DFT results

Formula; Symmetry; Case; Method; Remark; Result; experimental value
Ca2HgO3; R-3m; -; r2SCAN+D3(BJ)-ATM; -; hole effective mass (harmonic mean over directions) 1.134 m0; -
CsAuSe; Cmcm; -; WC; -; calculated bandgap 1.62 eV; -
Ag2SiS3; Cc; at 2 GPa; DFT (PBEsol); -; average volume per atom 19.8 Å3/atom; -
CN; Pnnm; -; r2SCAN+D3(BJ); -; "average ε∞ 5.041; orientationally averaged refractive index in the long-wavelength limit 2.245"; CN (Pbca): refractive index 1.462 (film, at 670 nm, 100 K, two-laser interferometry)
LuInTa₂O₈; Cm, #8; -; r2SCAN meta-GGA; -; hole effective mass (harmonic mean over directions) 4.190 m0; -
GaGeP; P3m1, #156; -; HSE06 hybrid DFT; -; "a 3.918 Å; length of lattice vector c 9.607 Å; ρ 4.507 g cm⁻³; mean nearest-neighbour distance 2.371 Å; minimum first-shell distance around Ge 2.351 Å; distance from Ge to its farthest first-shell neighbor 2.472 Å"; -
CuGaSn2O6; R3; -; SevenNet-l3i5 (machine-learned potential); -; "Hill-averaged shear modulus GH 46.98 GPa; Hill-averaged Young's modulus 126.0 GPa; elastic modulus C11 250.3 GPa; elastic modulus C12 126.2 GPa; elastic modulus C13 76.75 GPa; elastic modulus C33 172.1 GPa"; -
Sn5GeSi3C3; Cm; -; DFT (PBEsol); doubtful: it relaxed to a cell whose proportions differ from the given one's by over 8%; "Vickers hardness (empirical model) 6.872 GPa; longitudinal acoustic velocity (polycrystalline average) 5.190 km s⁻¹; polycrystalline transverse sound velocity 2.915 km s⁻¹; Debye temperature from elastic wave velocities 353.9 K"; -
MnIr₈; I4/mmm, #139; -; DFT (PBEsol); -; "near-Fermi-level density of states (DOS, window half-width ≈ 0.2 eV) 0.818 states/eV per atom; near-EF spin polarization 3.53 %; Hill-averaged shear modulus GH 232.7 GPa; Hill-averaged Young's modulus 573.3 GPa; elastic modulus C11 694.8 GPa; elastic modulus C12 139.5 GPa"; -
Ti₂MoC₂Si; P-6m2, #187; -; r2SCAN+D3(BJ)-ATM; -; average volume per atom 11.8 Å3/atom; -
BeAu₂SnS₄; I-4, #82; -; r2SCAN meta-GGA; -; hole effective mass (harmonic mean over directions) 0.246 m0; -
Al₂CS; P-4m2, #115; -; DFT-LDA; -; average volume per atom 14.8 Å3/atom; -
In2GaN2As; P3m1; on the lattice of In2AlN2As; r2SCAN meta-GGA; -; minimum optical phonon frequency ω_min at the Γ point (imaginary modes negative) 23.91 cm⁻¹; -
HfZr₃Se₆Te₂; P3m1, #156; biaxially strained by +0.75% in the (0001) plane; rVV10; -; average volume per atom 27.6 Å3/atom; -
2H-TaS₂; -; biaxially strained by -1.5% in the (0001) plane; rVV10; -; average volume per atom 19.3 Å3/atom; unstrained TaS2 (P63/mmc): volume 19.18 Å³/atom (diffraction)
FePtNi₂; F222, #22; -; PET-OMat-S (machine-learned potential); -; largest normal-mode wavenumber at the simulation cell's Brillouin-zone center 261.2 cm⁻¹; -
HfSc₃Ir₂; Fmm2, #42; in the HfSc₃Co₂ lattice; HSE06 hybrid DFT; -; near-Fermi-level density of states (DOS, window half-width ≈ 0.2 eV) 0.626 states/eV per atom; -
ScPdNiIn; F-43m, #216; -; optPBE-vdW; -; calculated bandgap 0.00 eV; -
Al3BP4; Amm2; -; DFT (PBEsol); without LO-TO splitting; highest-frequency Γ mode without LO–TO splitting 598 cm⁻¹; -
AgTi₄; I4/mmm, #139; -; r2SCAN meta-GGA; -; average volume per atom 17.2 Å3/atom; -
CuAuO₂; R-3m, #166; -; HSE06 hybrid DFT; -; "near-Fermi-level density of states (DOS, window half-width ≈ 0.2 eV) 0.314 states/eV per atom; mean Fermi speed 4.771 10⁵ m/s"; -
MgPb₂SnTe₄; C2/m, #12; external pressure of 3 GPa; MACE-MPA-0 (machine-learned potential); without LO-TO splitting; highest-frequency Γ mode without LO–TO splitting 192 cm⁻¹; -
Sc₃RhNi₂; P4/mmm, #123; -; SevenNet-l3i5 (machine-learned potential); -; formation energy per atom -0.70 eV per atom; -
Sr₂Zn₃HgAl₄; Amm2, #38; -; DFT (PBEsol); -; "longitudinal acoustic velocity (polycrystalline average) 4.646 km s⁻¹; polycrystalline transverse sound velocity 2.756 km s⁻¹; Debye temperature from elastic wave velocities 331.1 K"; -